Simulation summary

Formula	Space group	Theory	Bulk modulus K [GPa]	experiment
wurtzite ZnS	P63mc	MACE-MPA-0 (machine-learned potential)	68	bulk modulus = 76 GPa (single crystal)